GW (G0W0 from PBE) predicts that B1 SrTe (+2% uniaxial deformation along [111], cell otherwise fixed) has a computed Eg^dir of 3.680 eV. In experiments on unstrained SrTe (Fm-3m), the smallest direct gap is 3.6 eV (optical spectroscopy).

PET-OMat-S (machine-learned potential) predicts that Zr₃P₂S₃ (P-62m) has a V/N of 20.1 Å^3/atom.

PBEsol predicts that ScGaGeSiO₇ (P1) has a static dielectric constant ε0 of 11.3.

PBE gives ZrGeSi₄N₈ (Pm) (under biaxial strain of -1.2% in the (001) plane) a computed E_gap of 2.42 eV.

LDA predicts that GeS (F-43m) (remark: doubtful: it includes the strain energy of another functional's geometry) has an E − E_rocksalt of 393.8 meV atom⁻¹.

CHGNet 0.3.0+D3(BJ) (machine-learned potential) gives berlinite (AlPO₄) (under biaxial strain of -1.6% in the (0001) plane) a V/N of 12.5 Å^3/atom. When unstrained AlPO4 (P3221) is measured, the volume is 12.88 Å³/atom (298 K, diffraction).

PBE gives ThCr2Si2-type LaCo₂P₂ a magnetic moment per atom of 0.19 μ_B/atom. In experiments on it, the saturation moment per atom is 0.16 μB.

PBEsol predicts that NbMoN₂ (P-3m1) has a formation enthalpy of -0.89 eV per atom.